Calculated properties

We ran BLYP on rhombohedral Al1 Bi2 Fe1 O6 (space group R3) and found that its computed band-gap energy is 0.91 eV.

We ran DFT (LDA) on monoclinic Hf1 Mo1 O4 (space group P2$_{1}$) and found that its formation energy is -3.06 eV atom⁻¹.

When orthorhombic Ag2 Bi2 O3 S1 (space group Imm2) is calculated with MACE-MPA-0+D3(BJ) (machine-learned potential), the formation energy is -0.72 eV atom⁻¹.

We ran hybrid DFT (HSE06) on MoW3S8 (space group R3m) (-1.5% biaxial strain in the (0001) plane) and found that its computed minimum vertical band gap is 2.079 eV. Measurements on Mo0.25W0.75S2 (alloy, P63/mmc) find an optical gap of 1.9 eV (1 layer, reflectance contrast at room temperature).

When trigonal Cd3 Mg1 S6 Zn2 (space group P3m1) (+1.5% [1-100] uniaxial strain) is calculated with PET-OMat-S (machine-learned potential), the strain energy is 0.974 meV/atom and the uniaxial stress (tension positive) is 0.877 GPa.

We ran DFT (r2SCAN) on wurtzite ZnSe (space group P6$_{3}$mc) ((10-10) in-plane biaxial strain of +2.4%) and found that its computed minimum vertical band gap is 1.480 eV. In the lab, unstrained ZnSe (wurtzite, P63mc) shows a band gap of 2.8 eV.

When orthorhombic Cu1 Li1 S2 (space group Pnnm) ((010) in-plane biaxial strain of -4.5%, no out-of-plane cell relaxation) is calculated with DFT-PBEsol, the mean distance to the closest neighbouring atom is 2.276 Å, the shortest S–X distance (X in the first shell) is 2.200 Å and the maximum distance from S to its first-shell neighbors is 2.200 Å.

We ran DFT-PBEsol on rhombohedral Al1 Ga1 O3 (space group R3m) ((11-20) in-plane biaxial strain of +0.8%) and found that its directional harmonic mean hole mass ⟨1/m$_{h}$*⟩⁻¹ is 0.792 m_e, its strain energy is 1.164 meV/atom and its average in-plane normal stress (+ tensile, − compressive) is 2.703 GPa.

When cubic perovskite TlMnF$_{3}$ is calculated with r2SCANh, the maximum spin magnetic moment on a single atom is 4.611 μ_B. When it is measured, the ordered moment is 4.9 μB (for Mn, neutron powder diffraction).

We ran HSE06@PBE on trigonal Cd2 S1 Se1 (space group P3m1) (-0.75% [0001] uniaxial strain) and found that its computed minimum vertical band gap is 1.504 eV.

When orthorhombic Ba2 O6 Ru1 Ti1 (space group Amm2) is calculated with WC, the electronic DOS in a window of about ±0.2 eV centered on the Fermi energy is 0.383 states/eV per atom and the spin polarisation near the Fermi level is 17.56 %.

We ran DFT (LDA) on tetragonal Ag2 Ga1 Te4 V1 (space group I-4) and found that its maximum spin magnetic moment on a single atom is 1.783 μ_B.